How well do first-principles methods describe C14 MgZn2?

Poisson's ratio. Measurements give 0.27 (single crystal, from measured single-crystal elastic constants). Calculations give 0.26 with r2SCAN.

Volume. Measurements give 16.23 Å³/atom (diffraction). Calculations give 15.85 Å³/atom with PET-OMAD-S (machine-learned potential), 15.17 Å³/atom with LDA, 16.55 Å³/atom with MACE-MPA-0 (machine-learned potential), 15.83 Å³/atom with r2SCAN+rVV10, 15.86 Å³/atom with PBEsol, 16.68 Å³/atom with PET-OMat-S (machine-learned potential), 16.72 Å³/atom with PBE, 16.3 Å³/atom with optB86b-vdW, 16.01 Å³/atom with r2SCAN and 16.8 Å³/atom with SevenNet-0 (machine-learned potential).

C44. Measurements give 27.7 GPa (single crystal, single-crystal measurement). Calculations give 38.3 GPa with r2SCAN.

C13. Measurements give 27.4 GPa (single crystal, single-crystal measurement) and 27.43 GPa. Calculations give 35 GPa with r2SCAN.

Lattice constant c. Measurements give 8.566 Å (C14, 298 K), 8.54 Å (MgZn2 type (C14)) and 8.546 Å (C14, Kossel technique). Calculations give 8.446 Å with PBE, 8.366 Å with r2SCAN and 8.316 Å with PBEsol.

Band gap. Measurements give 0 eV (metallic, no gap). Calculations give 0.00 eV with optB86b-vdW, 0.00 eV with revTPSS, 0.00 eV with LDA, 0.00 eV with PBE, 0.00 eV with r2SCAN, 0.00 eV with TPSS, 0.00 eV with RPBE, 0.00 eV with PBEsol and 0.00 eV with r2SCAN+rVV10.